Simulation summary

CdSnSi2O7 (space group C2) / PBEsol / length of lattice vector a 6.775 Å / b-axis length 8.539 Å / c-axis lattice parameter 4.680 Å / ρ 5.014 g/cm3 / average nearest-neighbor distance ⟨dNN⟩ 1.723 Å / β (conventional cell) 102.4 degrees
t-LaVO4 / PBE+U / length of lattice vector a 7.536 Å / c-axis lattice parameter 6.598 Å [experimental value: a = 7.457, c = 6.548 Å (powder)]
ordered In0.75Ga0.25N (space group P1, #1), Cm order with 42% unlike pairs / r²SCAN / length of lattice vector a 3.454 Å / b-axis length 5.999 Å / c-axis lattice parameter 6.578 Å / ρ 6.719 g/cm3 / average nearest-neighbor distance ⟨dNN⟩ 2.054 Å
Ta4Nb2N3 (space group Cm), +2% biaxial strain in the (001) plane / r²SCAN / length of lattice vector a 5.412 Å / b-axis length 9.347 Å / c-axis lattice parameter 4.873 Å / ρ 12.82 g/cm3 / average nearest-neighbor distance ⟨dNN⟩ 2.165 Å / minimum first-shell coordination distance d_min of Ta 2.159 Å
PrFe4Sb2 (space group P42/mnm, #136) / PBE / length of lattice vector a 7.910 Å / c-axis lattice parameter 4.063 Å
ZnSe (space group R3m), +1.5% biaxial strain in the (0001) plane / PBEsol / length of lattice vector a 4.044 Å / c-axis lattice parameter 58.12 Å / ρ 5.240 g/cm3 / average nearest-neighbor distance ⟨dNN⟩ 2.447 Å / minimum first-shell coordination distance d_min of Se 2.444 Å / longest Se bond length in the first coordination shell 2.464 Å [experimental value: unstrained ZnSe (F-43m): density 5.26 g/cm³ (300 K)]
ordered Hf0.5Zr0.5Cl4 (space group P2, #3), -1.5% biaxial strain in the (001) plane / PBE+D3(BJ) / length of lattice vector a 6.100 Å / b-axis length 7.283 Å / c-axis lattice parameter 6.336 Å / ρ 3.433 g/cm3 / average nearest-neighbor distance ⟨dNN⟩ 2.383 Å / minimum first-shell coordination distance d_min of Cl 2.310 Å
PtNiGeSi (space group Pmn21, #31), +1.5% biaxial strain in the (100) plane / PBEsol / length of lattice vector a 3.466 Å / b-axis length 5.530 Å / c-axis lattice parameter 5.964 Å / ρ 10.30 g/cm3 / average nearest-neighbor distance ⟨dNN⟩ 2.376 Å / minimum first-shell coordination distance d_min of Ni 2.414 Å
NbSi4C5 (space group I-4m2, #119), +1% uniaxial strain along [001] / PBE / length of lattice vector a 3.128 Å / c-axis lattice parameter 23.11 Å / ρ 3.897 g/cm3 / average nearest-neighbor distance ⟨dNN⟩ 1.926 Å / minimum first-shell coordination distance d_min of Nb 2.092 Å / longest Nb bond length in the first coordination shell 2.092 Å
beta-BiF3, -4.5% biaxial strain in the (001) plane / PBE / length of lattice vector a 6.255 Å / b-axis length 6.785 Å / c-axis lattice parameter 5.524 Å / ρ 7.534 g/cm3 / average nearest-neighbor distance ⟨dNN⟩ 2.277 Å / minimum first-shell coordination distance d_min of F 2.238 Å [experimental value: BiF3 (Pnma): a = 6.56, b = 7.017, c = 4.845 Å (powder XRD, on the paper's own axes); unstrained BiF3 (cubic, Fm-3m): density 8.3 g/cm³ (298 K)]
HfGeO4 (space group Cmmm) / PBE / length of lattice vector a 6.564 Å / b-axis length 6.700 Å / c-axis lattice parameter 3.074 Å / ρ 7.743 g/cm3 / average nearest-neighbor distance ⟨dNN⟩ 1.959 Å / minimum first-shell coordination distance d_min of Ge 1.916 Å
ordered Cd0.75Zn0.25S0.75Se0.25 (space group Pm, #6), +2.25% uniaxial strain along [010] / r²SCAN / length of lattice vector a 6.685 Å / b-axis length 4.212 Å / c-axis lattice parameter 7.068 Å / ρ 4.821 g/cm3 / average nearest-neighbor distance ⟨dNN⟩ 2.460 Å / minimum first-shell coordination distance d_min of Cd 2.538 Å